First-principles data

With Stillinger-Weber (force field), we obtain for trigonal HgZn3S3Se (P3m1, no. 156) a c44 of 27.97 GPa, a νH of 0.336, a vL (polycrystal) of 4.749 km/s, a transverse elastic wave velocity in the polycrystal of 2.358 km/s and a Debye temperature from elastic constants of 281.6 K.
Calculations on tetragonal NbSiC2 (P-4m2, no. 115) with GGA-PBE yield a ρ0λ within the basal plane of 9.240 10⁻¹⁶ Ω m² and a ρλ along the c-axis of 13.71 10⁻¹⁶ Ω m².
Calculations on In2AsAlN4 (Pm) with HSE06@PBE yield a calculated min. direct gap of 1.192 eV.
Calculations on α-tin with rev-vdW-DF2 yield a mean atomic volume of 37.2 Å3/atom. When it is measured, the volume is 34.19 Å³/atom (diffraction).
Calculations on Ga4C (R-3m) with GGA-PBE yield a D(E) averaged from about 0.4 eV below to about 0.4 eV above EF of 0.296 states/eV per atom.
Calculations on monoclinic GeSiO4 (P21, no. 4) (uniaxial strain ∥ [100]: +3%) with GGA-PBEsol yield a cell length a of 5.149 Å, a lattice parameter b of 5.036 Å, a c-axis length of 7.027 Å, a crystal density of 3.002 g/cm^3, a mean nearest-neighbor separation of 1.665 Å and a min. O–1NN distance of 1.620 Å.
Calculations on tetragonal WO2Cl (P4/mmm, no. 123) with DFT-LDA yield a mean atomic volume of 16.7 Å3/atom.
Calculations on Fe (Im-3m) with RPBE yield a net magnetic moment μ of 2.24 μB/atom. As measured, Fe (Im-3m) has a saturation moment per atom of 2.216 μB (α, bcc).
Calculations on tetragonal Ba2AuGaBr8 (P4mm, no. 99) with PBE+D3(BJ) yield a crystal density of 5.104 g/cm^3, a mean nearest-neighbor separation of 2.830 Å, a cell length a of 5.180 Å, a c-axis length of 14.31 Å and an average distance from the Br site to the atoms in its nearest-neighbour shell of 3.272 Å.
With GGA-PBEsol, we obtain for CuAu-type InGaAs2 a mean atomic volume of 25.4 Å3/atom.
With r²SCAN, we obtain for orthorhombic yttrium orthoaluminate (Imma, no. 74) a formation energy per atom of -3.62 eV/atom. As measured, YAlO3 (perovskite, Pnma) has a formation enthalpy of -1813.4 kJ/mol (298 K).
With revPBE+D3(BJ), we obtain for rhombohedral Li4PCl (R-3m, no. 166) (ε_biax = +2% in the (0001) plane, all other strains zero) a calculated VBM–CBM gap of 0.97 eV.
With PBE+U, we obtain for EuPtCu12 (Fm-3c) a largest atomic spin magnetic moment of 6.710 μB.
With GGA-PBEsol, we obtain for BiTe3 (R3m) a mean atomic volume of 31.5 Å3/atom.
Calculations on orthorhombic SnGeTe2 (Pmn21, no. 31) ((010)-plane biaxial strain: +0.8%) with optB88-vdW yield a strain energy Es of 0.785 meV atom⁻¹ and a half-trace of the in-plane stress tensor (compression negative) of 0.510 GPa.
With r²SCAN, we obtain for tetragonal scandium niobate (I41/a, no. 88) (at 5 GPa) a cell length a of 4.967 Å, a c-axis length of 10.36 Å, a crystal density of 5.244 g/cm^3, a mean nearest-neighbor separation of 1.927 Å and an average distance from the Sc site to its 8 nearest neighbors of 2.207 Å.